Computed values

USeTe (space group Pnma) by HSE06 hybrid DFT → mean density of states in a window of roughly ±0.4 eV centred on E<sub>F</sub> 0.116 states/eV per atom, spin polarization near E<sub>F</sub> 51.19 %, maximum local spin moment 1.971 Bohr magnetons
intermetallic La<sub>2</sub>Pd<sub>3</sub>Zn<sub>6</sub> (space group P-62m), (10-10) facet, film 19.8 angstroms in thickness by mTASK → mean density of states in a window of roughly ±0.2 eV centred on E<sub>F</sub> 0.426 states/eV per atom
cubic zinc peroxide, (0 0 1) facet, film 7.3 angstroms in thickness by HSE12 → calculated E<sub>g</sub> 4.4 eV [measured: ZnO2 (Pa-3): band gap = 4.5 eV (nanostructure, optical measurement)]
rubidium potassium silver phosphide (RbKAgP) (space group Amm2), neutral Ag on the Rb site (Ag<sub>Rb</sub>), 32-atom supercell, referenced to the pure elements by DFT (PBEsol) → E<sub>form</sub> 1.2 eV
intermetallic Ti<sub>5</sub>TaCo<sub>6</sub> (space group Cmmm) by DFT (PBEsol) → E<sub>form</sub> -0.4 eV per atom
intermetallic Nb<sub>6</sub>PtAl (space group Pm-3), neutral Nb vacancy (V<sub>Nb</sub>), supercell size: 32 atoms by HSE06 hybrid DFT → mean density of states in a window of roughly ±0.4 eV centred on E<sub>F</sub> 0.839 states/eV per atom
intermetallic Ir<sub>3</sub>In<sub>7</sub> (space group Im-3m), neutral Ir on the In site (Ir<sub>In</sub>) (7-fold site), supercell of 40 atoms, under iridium-rich conditions by DFT (PBEsol) (remark: doubtful) → E<sub>form</sub> 1.0 eV
La2IrRhB2N2 (space group P-4m2), (001) surface, 22.5 Å film by optB88-vdW → mean density of states in a window of roughly ±0.2 eV centred on E<sub>F</sub> 0.234 states/eV per atom
Rb2PtAs2 (space group C2/c), neutral Li interstitial, 30-atom cell by HSE06 hybrid DFT → largest atomic shift in the host crystal 1.462 angstrom
intermetallic LaPd<sub>8</sub>In<sub>2</sub> (space group P-1), (0 1 0) facet, film 18.5 angstroms in thickness by HSE06 hybrid DFT → calculated E<sub>g</sub> 0.0 eV
In5As2Sb3 (space group Cm), neutral H interstitial, 30-atom cell by DFT-LDA → calculated gap between the highest occupied and lowest unoccupied levels 0.000 eV
Pd2Cu7 (space group P-31m), (11-20) surface, 6.8 Å film by HSE06 hybrid DFT → mean density of states in a window of roughly ±0.2 eV centred on E<sub>F</sub> 0.283 states/eV per atom